Simulation summary

PdCo3 (Pmmn, #59) was studied in EAM (force field), where its G_VRH equals 53.97 GPa, its Young's modulus E in the Hill approximation equals 147.1 GPa, its Poisson's ratio νH in the Hill approximation equals 0.363, its aggregate compressional wave velocity VP equals 5.093 km/s, its vt (polycrystal) equals 2.363 km/s and its Debye temperature from elastic constants equals 344.5 K.

BaSrMn4O6 (C2/m) was studied in PBEsol, where its atomic volume equals 14 Å^3/atom.

Within MN12-SX, PbSrGeSe4 (Ama2, #40) (+3.6% [100]/[010] shear strain) is found to have a calculated smallest direct gap of 2.307 eV and a median energy of optical excitations of 5.002 eV.

NaO (P63/mmc, #194) was studied in HSE06@PBE, where its calculated band gap equals 3.9 eV.

Within PET-OMat-S (machine-learned potential), Cu4MgCaO6 (Pmm2, #25) (remark: without LO-TO splitting) is found to have a highest phonon wavenumber at q = 0 (without LO–TO splitting) of 583 1/cm.

MoMnBa2O6 (Fm-3m, #225) was studied in r2SCAN (remark: doubtful), where its atomic volume equals 14 Å^3/atom. Experiment gives it a volume of 13.69 Å³/atom (diffraction).

ZrLa2MgO6 (R-3, #148) ((0001) biaxial strain, ε = +0.5%) was studied in r2SCAN, where its CBM effective mass equals 2.09 m0.

Within SevenNet-0 (machine-learned potential), Zn4Sr3Si2 (C2/m, #12) (remark: without LO-TO splitting) is found to have a highest phonon wavenumber at q = 0 (without LO–TO splitting) of 245 1/cm.

Within r2SCAN, ordered Ta0.3Nb0.7 (C2/m, #12) is found to have a density of states within about 0.2 eV of the Fermi energy of 1.361 states/eV per atom.

CaCu2As2 (P4/nmm) was studied in r2SCAN+rVV10, where its 589 nm reflectivity equals 33.02 %, its refractive index at a wavelength of 589 nm equals 3.109, its refractive index at a wavelength of 193 nm equals 1.950 and its extinction coefficient at 193 nm equals 2.020.

Within PET-OMat-S (machine-learned potential), Zn3MnS2Te2 (R-3m, #166) is found to have a C11 of 68.87 GPa, a C12 of 63.66 GPa, a C13 of 45.17 GPa, a C33 of 110.1 GPa and a C44 of -1.17 GPa.

Pt4Mo (I4/m, #87) ((001) biaxial strain, ε = +1.2%) was studied in r2SCAN, where its out-of-plane strain normal to (001) equals -1.328 %.

Within r2SCAN, AlIrO4 (I41md, #109) is found to have a cell length a of 6.255 Å, a c-axis length of 5.965 Å, a theoretical density of 8.059 g/cm3 and a mean distance to the closest neighbouring atom of 1.885 Å.

Within HSE06, ordered PbS0.625Se0.125Te0.25 (P2/m, #10) (+3% axial strain in the [001] direction) is found to have an atomic volume of 29 Å^3/atom.

Ir2Co4TaTi (Pmm2, #25) was studied in PBEsol, where its density of states within about 0.2 eV of the Fermi energy equals 0.909 states/eV per atom, its electron spin polarization in an energy window around EF equals -11.33 %, its maximum local spin moment equals 0.499 μB, its magneto-crystalline anisotropy energy per atom (positive values indicate an easy axis) equals -0.013 meV per atom, its MCA energy density (+ easy axis, − easy plane) equals -0.163 MJ/m³ and its element-resolved orbital moment for the most magnetic element equals 0.011 μB.

rock-salt CdTe (Fm-3m) (-0.75% biaxial strain in the (110) plane) was studied in MS-B86bl, where its calculated band gap equals 0.0 eV. In the lab, unstrained CdTe (zincblende, F-43m) shows a band gap of 1.49 eV (298 K, direct).